HSEsol gives orthorhombic caesium tetrachloromercurate (space group No. 62) an atomic volume of 35.8 A^3/atom. Measurements on it find a volume of 35.14 Å³/atom (diffraction).
LAK predicts that tetragonal tin tetrafluoride (space group No. 139) has an atomic volume of 12.8 A^3/atom. Measurements on it find a volume of 13.01 Å³/atom (diffraction).
RPBE predicts that rock salt europium(II) telluride (space group No. 225) has an atomic volume of 36.9 A^3/atom. As measured, EuTe (Fm-3m) has a volume of 35.68 Å³/atom (diffraction).
OFR2 gives FeSi-type osmium monosilicide an atomic volume of 13.4 A^3/atom. Experimentally, it has a volume of 13.22 Å³/atom (diffraction).
PBE+D3 gives rhombohedral barium chromate(V) (space group No. 166) an atomic volume of 15.7 A^3/atom. Experiment gives it a volume of 15.74 Å³/atom (diffraction).
OFR2 gives trigonal CaP$_{2}$Zn$_{2}$ (space group No. 164) an atomic volume of 18.6 A^3/atom. When it is measured, the volume is 19.31 Å³/atom (diffraction).
revPBE gives tetragonal Mn2B (space group I4/mcm) an atomic volume of 9.1 A^3/atom. In experiments on it, the volume is 9.29 Å³/atom (diffraction).
vdW-DF3-opt2 predicts that orthorhombic molybdic oxide has an atomic volume of 12.7 A^3/atom. As measured, it has a volume of 12.69 Å³/atom (diffraction).
r2SCAN0 gives orthorhombic BiMg$_{2}$O$_{6}$V (space group No. 62) an atomic volume of 13.0 A^3/atom.
MS2 gives cotunnite-type tin(II) chloride (space group No. 62) an atomic volume of 26.8 A^3/atom. As measured, it has a volume of 26.49 Å³/atom (diffraction).
rVV10 gives rock salt lead(II) selenide an atomic volume of 30.5 A^3/atom. As measured, it has a volume of 28.45 Å³/atom (120 K, diffraction).
r2SCAN+rVV10 gives tetragonal barium gadolinium niobate (space group No. 87) an atomic volume of 15.2 A^3/atom. Experimentally, it has a volume of 15.33 Å³/atom (diffraction).
PBE0 gives cubic Laves phase Al$_{2}$Lu (space group No. 227) an atomic volume of 19.3 A^3/atom.
LAK predicts that GdMnO3 (space group Pnma) has an atomic volume of 12.0 A^3/atom. Experimentally, it has a volume of 11.59 Å³/atom (diffraction).
vdW-DF-cx gives alpha-bismuth trioxide (space group No. 14) an atomic volume of 16.3 A^3/atom. In the lab, it shows a volume of 16.51 Å³/atom (diffraction).
rVV10 predicts that KCu3S2 (space group C2/m) has an atomic volume of 18.3 A^3/atom. Measurements on it find a volume of 18.23 Å³/atom (diffraction).
PBEsol gives fluorite-type strontium dichloride (space group No. 225) an atomic volume of 27.5 A^3/atom. Experimentally, it has a volume of 28.30 Å³/atom (diffraction).
r2SCANh predicts that orthorhombic silver(I) sulfate (space group No. 70) has an atomic volume of 13.7 A^3/atom. Measurements on Ag2SO4 (Fddd) find a volume of 13.40 Å³/atom (diffraction).
HSE06 predicts that CeAl2 (space group Fd-3m) has an atomic volume of 21.9 A^3/atom. Measurements on it find a volume of 21.74 Å³/atom (diffraction).
r2SCAN+D3 gives tetragonal Au$_{2}$Ti (space group No. 139) an atomic volume of 16.6 A^3/atom. As measured, it has a volume of 16.74 Å³/atom (diffraction).
BLYP gives KSbSe2 (space group P-1) an atomic volume of 37.6 A^3/atom. Experimentally, it has a volume of 30.48 Å³/atom (diffraction).
r2SCANh predicts that cubic Rh$_{3}$Th (space group No. 221) has an atomic volume of 17.1 A^3/atom. In the lab, it shows a volume of 18.17 Å³/atom (diffraction).
B3LYP predicts that orthorhombic Rh$_{2}$Si (space group No. 62) has an atomic volume of 13.6 A^3/atom.
revTPSS predicts that xenotime ytterbium orthophosphate has an atomic volume of 11.8 A^3/atom. In the lab, it shows a volume of 11.52 Å³/atom (diffraction).
LDA gives tetragonal Ga$_{3}$Nb$_{5}$ (space group No. 140) an atomic volume of 16.1 A^3/atom. In the lab, it shows a volume of 16.78 Å³/atom (diffraction).
PBE predicts that hexagonal magnesium diboride has an atomic volume of 9.6 A^3/atom. As measured, MgB2 (P6/mmm) has a volume of 9.68 Å³/atom (diffraction).
LAK gives tetragonal K$_{3}$NaSe$_{8}$Sn$_{3}$ (space group No. 125) an atomic volume of 31.8 A^3/atom.
AM05 gives K3B6O10Br (space group R3m) an atomic volume of 13.4 A^3/atom. Experiment gives it a volume of 13.08 Å³/atom (293 K, diffraction).
AM05 predicts that γ-BWO has an atomic volume of 14.0 A^3/atom. Experiment gives it a volume of 13.53 Å³/atom (296 K, diffraction).
BLYP gives Mn4Nb2O9 (space group P-3c1) an atomic volume of 12.1 A^3/atom. In experiments on it, the volume is 10.96 Å³/atom (diffraction).
optB88-vdW gives Ag5IO6 (space group R-3c) an atomic volume of 14.0 A^3/atom. In experiments on it, the volume is 13.63 Å³/atom (diffraction).
HSEsol predicts that Rb5Li6B11O22 (space group C2) has an atomic volume of 12.2 A^3/atom. Measurements on Rb5Li6B11O22 (C2) find a volume of 12.34 Å³/atom (153 K, diffraction).